## Hf2RuZn in P4/mmm
DFT (r2SCAN) results
in-plane ρλ product: 31.81 10⁻¹⁶ Ω m²
ρ_0 × λ (∥ c): 22.55 10⁻¹⁶ Ω m²

## ZnGa2SiN4 in Pmm2
DFT (r2SCAN) results
ρ: 5.487 g/cm3
average distance from each atom to its closest neighbor: 1.821 Å
length of lattice vector a: 3.104 Å
b-axis length: 6.359 Å
lattice constant c: 4.431 Å
average nearest-neighbor distance at the 4-coordinate Si site: 1.782 Å

## GeBi2Te4 in R-3m, -3.6% strain applied along the [1-100] axis
hybrid DFT (HSE06) results
theoretical smallest direct gap: 0.984 eV
observed: unstrained GeBi2Te4 (R-3m): band gap = 0.2 eV

## RbNaMg2P2 in P4mm
SG4 results
E_form: -0.55 eV per atom